Simulation summary

Compound & Symmetry & Case & Functional & Calculated least direct gap [eV] & expt. \\
\hline
cubic perovskite CsCaCl3 & Pm-3m & on the r2SCAN+rVV10 structure & G₀W₀@HSE06 & 8.96 & - \\
In$_2$Na$_2$GeSe$_6$ & Cc & on the r2SCAN+rVV10 structure & CAM-B3LYP & 5.01 & band gap = 2.47 eV (powder, UV-vis-NIR diffuse reflectance) \\
ε-TeI$_4$ & - & - & r2SCAN0 & 3.35 & - \\
rock-salt NaBr & Fm-3m & - & PBE0 & 6.04 & band gap = 7.5 eV (NaCl structure) \\